Computed values

In experiments on KMnP (P4/nmm), the volume is 22.77 Å³/atom (diffraction).
Task: estimate the PBE result for KMnP (space group P4/nmm, #129) (remark: not the ground state).
Answer: atomic volume 25.6 Å^3/atom

Q: What does PBE give for Cd$_2$SeS (space group Pmn2$_1$, #31) (+1% equibiaxial strain in (001))?
A: The atomic volume is 28.0 Å^3/atom.

Q: What does PBE give for Sc$_5$AlN$_6$ (space group C2/m, #12) (-1% equibiaxial strain in (001))?
A: The atomic volume is 10.9 Å^3/atom.

Task: estimate the LDA result for L10 MnGa (+1.5% equibiaxial strain in (001), other strain components zero).
Answer: magnetization M 1.29 Bohr magnetons per atom